First-principles data

With DFT (r2SCAN), we obtain for Ag2GeSiS4 in Pmn21 a bulk over shear modulus of 3.10, a longitudinal sound speed of 4.00 km/s, a transverse sound speed of 1.90 km/s, a mean sound speed of 2.14 km/s, a Debye temperature of 228 K and a minimum lattice thermal conductivity of 0.56 W/(m K). With DFT (r2SCAN), we obtain for LaMg2Au4Zn intermetallic in #166 (remark: metallic, and in good metals electrons carry most of the heat) a bulk over shear modulus of 3.57, a longitudinal sound speed of 3.33 km/s, a transverse sound speed of 1.50 km/s, a mean sound speed of 1.69 km/s, a Debye temperature of 185 K and a minimum lattice thermal conductivity of 0.48 W/(m K). Calculations on Ca2Pd2Sb in C2/c with DFT (r2SCAN) (remark: metallic, and in good metals electrons carry most of the heat) yield a bulk over shear modulus of 2.65, a longitudinal sound speed of 4.14 km/s, a transverse sound speed of 2.07 km/s, a mean sound speed of 2.33 km/s, a Debye temperature of 245 K and a minimum lattice thermal conductivity of 0.58 W/(m K). With r2SCAN+rVV10, we obtain for ordered ZnBr1.5Cl0.5 in #25 a bulk over shear modulus of 1.97, a longitudinal sound speed of 2.83 km/s, a transverse sound speed of 1.55 km/s, a mean sound speed of 1.73 km/s, a Debye temperature of 172 K and a minimum lattice thermal conductivity of 0.37 W/(m K). Calculations on SrB2TeO6 in #148 with DFT (r2SCAN) yield a bulk over shear modulus of 2.63, a longitudinal sound speed of 6.08 km/s, a transverse sound speed of 3.05 km/s, a mean sound speed of 3.43 km/s, a Debye temperature of 436 K and a minimum lattice thermal conductivity of 1.2 W/(m K). Experiment gives ReO2 (Pbcn) a Debye temperature of 560 K (by low-temperature heat capacity, on a single crystal). Calculations on ReO2 (rhenium dioxide) in #60 with DFT (r2SCAN) yield a bulk over shear modulus of 1.74, a longitudinal sound speed of 6.67 km/s, a transverse sound speed of 3.80 km/s, a mean sound speed of 4.23 km/s, a Debye temperature of 576 K and a minimum lattice thermal conductivity of 1.7 W/(m K). With DFT (r2SCAN), we obtain for Ba2Au3Al5 intermetallic in #72 (remark: metallic, and in good metals electrons carry most of the heat) a bulk over shear modulus of 2.30, a longitudinal sound speed of 3.84 km/s, a transverse sound speed of 2.01 km/s, a mean sound speed of 2.25 km/s, a Debye temperature of 236 K and a minimum lattice thermal conductivity of 0.54 W/(m K). Calculations on Cu3(AsF6)F6 in #229 with DFT (r2SCAN) (remark: metallic, and in good metals electrons carry most of the heat) yield a bulk over shear modulus of 2.68, a longitudinal sound speed of 6.03 km/s, a transverse sound speed of 3.01 km/s, a mean sound speed of 3.37 km/s, a Debye temperature of 420 K and a minimum lattice thermal conductivity of 1.2 W/(m K). With DFT (r2SCAN), we obtain for HfNbAg2Ge4 (hafnium niobium silver germanide) in #99 (remark: metallic, and in good metals electrons carry most of the heat) a bulk over shear modulus of 1.95, a longitudinal sound speed of 4.77 km/s, a transverse sound speed of 2.63 km/s, a mean sound speed of 2.94 km/s, a Debye temperature of 338 K and a minimum lattice thermal conductivity of 0.84 W/(m K). Calculations on MgPd2Zn2Ga2 intermetallic in #166 with DFT (r2SCAN) (remark: metallic, and in good metals electrons carry most of the heat) yield a bulk over shear modulus of 2.70, a longitudinal sound speed of 4.48 km/s, a transverse sound speed of 2.23 km/s, a mean sound speed of 2.50 km/s, a Debye temperature of 298 K and a minimum lattice thermal conductivity of 0.79 W/(m K). With r2SCAN+U, we obtain for Sr3Cr2O6 (strontium chromium oxide) in #139 a bulk over shear modulus of 1.80, a longitudinal sound speed of 6.54 km/s, a transverse sound speed of 3.70 km/s, a mean sound speed of 4.11 km/s, a Debye temperature of 512 K and a minimum lattice thermal conductivity of 1.4 W/(m K). With DFT (r2SCAN), we obtain for Ca5Mg4 in C2/m (remark: metallic, and in good metals electrons carry most of the heat) a bulk over shear modulus of 2.31, a longitudinal sound speed of 4.81 km/s, a transverse sound speed of 2.52 km/s, a mean sound speed of 2.82 km/s, a Debye temperature of 262 K and a minimum lattice thermal conductivity of 0.53 W/(m K). With r2SCAN+rVV10, we obtain for C12H10I3N2Sb in P-1 a bulk over shear modulus of 2.22, a longitudinal sound speed of 3.05 km/s, a transverse sound speed of 1.62 km/s, a mean sound speed of 1.81 km/s, a Debye temperature of 220 K and a minimum lattice thermal conductivity of 0.58 W/(m K). With DFT (r2SCAN), we obtain for VFe4Rh intermetallic in #65 (remark: metallic, and in good metals electrons carry most of the heat) a bulk over shear modulus of 1.99, a longitudinal sound speed of 5.91 km/s, a transverse sound speed of 3.24 km/s, a mean sound speed of 3.61 km/s, a Debye temperature of 462 K and a minimum lattice thermal conductivity of 1.3 W/(m K). Calculations on ordered Hf0.25Zr0.75Sb0.5As0.5 in #156 with DFT (r2SCAN) (remark: metallic, and in good metals electrons carry most of the heat) yield a bulk over shear modulus of 1.80, a longitudinal sound speed of 5.03 km/s, a transverse sound speed of 2.84 km/s, a mean sound speed of 3.16 km/s, a Debye temperature of 335 K and a minimum lattice thermal conductivity of 0.75 W/(m K). Calculations on LiPdAlF6 (lithium palladium aluminum fluoride) in #163 with DFT (r2SCAN) yield a bulk over shear modulus of 2.11, a longitudinal sound speed of 5.86 km/s, a transverse sound speed of 3.16 km/s, a mean sound speed of 3.53 km/s, a Debye temperature of 474 K and a minimum lattice thermal conductivity of 1.4 W/(m K). Calculations on Rb2USe3S in Immm with r2SCAN+rVV10 yield a bulk over shear modulus of 2.66, a longitudinal sound speed of 3.18 km/s, a transverse sound speed of 1.59 km/s, a mean sound speed of 1.78 km/s, a Debye temperature of 164 K and a minimum lattice thermal conductivity of 0.34 W/(m K). With DFT (r2SCAN), we obtain for ordered ScRh2In0.5Al0.5 in #123 (remark: metallic, and in good metals electrons carry most of the heat) a bulk over shear modulus of 1.97, a longitudinal sound speed of 5.80 km/s, a transverse sound speed of 3.19 km/s, a mean sound speed of 3.56 km/s, a Debye temperature of 425 K and a minimum lattice thermal conductivity of 1.1 W/(m K). Calculations on Sr3Zn2 intermetallic in #127 with DFT (r2SCAN) (remark: metallic, and in good metals electrons carry most of the heat) yield a bulk over shear modulus of 2.78, a longitudinal sound speed of 2.98 km/s, a transverse sound speed of 1.47 km/s, a mean sound speed of 1.65 km/s, a Debye temperature of 150 K and a minimum lattice thermal conductivity of 0.31 W/(m K). Calculations on InGeMoO6 in #102 with r2SCAN+U yield a bulk over shear modulus of 2.16, a longitudinal sound speed of 7.67 km/s, a transverse sound speed of 4.10 km/s, a mean sound speed of 4.58 km/s, a Debye temperature of 613 K and a minimum lattice thermal conductivity of 1.8 W/(m K). Calculations on Ti3NbAl2 intermetallic in #164 with DFT (r2SCAN) (remark: metallic, and in good metals electrons carry most of the heat) yield a bulk over shear modulus of 1.89, a longitudinal sound speed of 6.75 km/s, a transverse sound speed of 3.76 km/s, a mean sound speed of 4.18 km/s, a Debye temperature of 488 K and a minimum lattice thermal conductivity of 1.2 W/(m K). With DFT (r2SCAN), we obtain for ordered CaHf0.5Zr0.5N2 in #10 a bulk over shear modulus of 1.30, a longitudinal sound speed of 7.50 km/s, a transverse sound speed of 4.62 km/s, a mean sound speed of 5.10 km/s, a Debye temperature of 644 K and a minimum lattice thermal conductivity of 1.7 W/(m K). Calculations on Y2Rh4Cu2B in I4/mmm with DFT (r2SCAN) (remark: metallic, and in good metals electrons carry most of the heat) yield a bulk over shear modulus of 2.62, a longitudinal sound speed of 5.17 km/s, a transverse sound speed of 2.60 km/s, a mean sound speed of 2.92 km/s, a Debye temperature of 354 K and a minimum lattice thermal conductivity of 0.96 W/(m K). With DFT (r2SCAN), we obtain for Sr2NiPdIn4 in Amm2 (remark: metallic, and in good metals electrons carry most of the heat) a bulk over shear modulus of 1.87, a longitudinal sound speed of 3.59 km/s, a transverse sound speed of 2.01 km/s, a mean sound speed of 2.24 km/s, a Debye temperature of 230 K and a minimum lattice thermal conductivity of 0.51 W/(m K). With DFT (r2SCAN), we obtain for HgBeS2 (mercury beryllium sulfide) in #122 a bulk over shear modulus of 2.19, a longitudinal sound speed of 4.56 km/s, a transverse sound speed of 2.43 km/s, a mean sound speed of 2.72 km/s, a Debye temperature of 302 K and a minimum lattice thermal conductivity of 0.73 W/(m K). Calculations on CaLa2RuC4 in C2/m with DFT (r2SCAN) (remark: metallic, and in good metals electrons carry most of the heat) yield a bulk over shear modulus of 2.45, a longitudinal sound speed of 4.91 km/s, a transverse sound speed of 2.52 km/s, a mean sound speed of 2.83 km/s, a Debye temperature of 328 K and a minimum lattice thermal conductivity of 0.84 W/(m K). Calculations on BaMg2P2 (barium magnesium phosphide) in #70 with r2SCAN+rVV10 yield a bulk over shear modulus of 2.69, a longitudinal sound speed of 4.98 km/s, a transverse sound speed of 2.48 km/s, a mean sound speed of 2.79 km/s, a Debye temperature of 283 K and a minimum lattice thermal conductivity of 0.64 W/(m K). With r2SCAN+rVV10, we obtain for C11H10Cl2CuIN2S2 in P-1 a bulk over shear modulus of 2.65, a longitudinal sound speed of 2.93 km/s, a transverse sound speed of 1.47 km/s, a mean sound speed of 1.65 km/s, a Debye temperature of 205 K and a minimum lattice thermal conductivity of 0.57 W/(m K). With r2SCAN+U, we obtain for Ni2ScGeO6 in #1 a bulk over shear modulus of 2.19, a longitudinal sound speed of 7.73 km/s, a transverse sound speed of 4.12 km/s, a mean sound speed of 4.60 km/s, a Debye temperature of 637 K and a minimum lattice thermal conductivity of 1.9 W/(m K). With DFT (r2SCAN), we obtain for Zr2NiPdCu2Ga2 in P-4m2 (remark: metallic, and in good metals electrons carry most of the heat) a bulk over shear modulus of 4.45, a longitudinal sound speed of 4.84 km/s, a transverse sound speed of 2.01 km/s, a mean sound speed of 2.28 km/s, a Debye temperature of 275 K and a minimum lattice thermal conductivity of 0.81 W/(m K). With DFT (r2SCAN), we obtain for MnRu2Ir5 intermetallic in #139 (remark: metallic, and in good metals electrons carry most of the heat) a bulk over shear modulus of 1.57, a longitudinal sound speed of 5.68 km/s, a transverse sound speed of 3.33 km/s, a mean sound speed of 3.70 km/s, a Debye temperature of 458 K and a minimum lattice thermal conductivity of 1.2 W/(m K). With DFT (r2SCAN), we obtain for Sr3Nb2O7 (strontium niobium oxide) in #139 (remark: metallic, and in good metals electrons carry most of the heat) a bulk over shear modulus of 2.04, a longitudinal sound speed of 6.86 km/s, a transverse sound speed of 3.74 km/s, a mean sound speed of 4.17 km/s, a Debye temperature of 515 K and a minimum lattice thermal conductivity of 1.4 W/(m K).